Within r²SCAN+rVV10, Tl5Bi [C2/m, No. 12] is found to have a volume per atom of 29.8 Å³ per atom. CaMn2Ge2 [I4/mmm, No. 139] was studied in r²SCAN, where its volume per atom equals 18.9 Å³ per atom. Experiment gives it a volume of 18.92 Å³/atom (diffraction). TcSi [P213, No. 198] was studied in r²SCAN, where its volume per atom equals 13.4 Å³ per atom. Within r²SCAN+rVV10, alpha′-FeCo is found to have a volume per atom of 11.3 Å³ per atom. Experimentally, FeCo (Pm-3m) has a volume of 11.66 Å³/atom (diffraction).